Simulation summary

1. sodalite-type Ca4Al6O13: HSEsol volume 15 Å³ per atom; vs experiment: volume = 15.12 Å³/atom (diffraction)
2. AgMg2InS4 (space group Cm): DD-RSH-CAM with spin-orbit coupling calculated band gap 2.5 eV